DFT results

Calculations on ZrZn2Sb (I-4m2) with r²SCAN-L (remark: doubtful: it includes the strain energy of another functional's geometry) yield a formation energy of -0.3 eV/atom. With HSE06 hybrid DFT, we obtain for Pd substituting for Ti (5-fold site) in TiO2(B) (C2/m) (1 in 12) a lattice constant a of 12.16 Å, a lattice constant b of 3.748 Å, a lattice constant c of 6.537 Å and a change in volume per atom of 0.644 %. Calculations on Y2CuAl3 (P3m1) with HISS yield a density of states within about 0.2 eV of the Fermi level of 0.288 states/eV per atom. Calculations on Na2Sb2Se3S (Pm) with r2SCAN meta-GGA yield a formation energy of -0.7 eV/atom. With PET-OMat-S (machine-learned potential), we obtain for CoIn3 (P42/mnm) a volume of 21 Å³/atom. As measured, it has a volume of 20.70 Å³/atom (diffraction). With HSE06 hybrid DFT, we obtain for the (100) facet of Cs3H2F (I4/mmm) (4.3 Å thick) an electron affinity of 0.6 eV. Calculations on Ag7CuAu (Cm) with PET-OMat-S (machine-learned potential) yield a shear modulus (Hill average) of 23.03 GPa, a Young's modulus (Hill average) of 63.86 GPa, a highest zone-centre vibration of the computed cell of 178.3 cm⁻¹, an energy of mixing from Ag7Cu2 and Ag7Au2 in the C2/m structure of -0.220 meV/atom, a Poisson's ratio (Hill average) of 0.386 and a longitudinal speed of sound in a polycrystal of 3.378 km/s. Calculations on the (100) facet of RuRh4Pt4 (I4/mmm) (16.3 Å thick) with rMS-RPBEl (remark: doubtful: it includes the strain energy of another functional's geometry) yield a surface energy of 2.4 J/m2.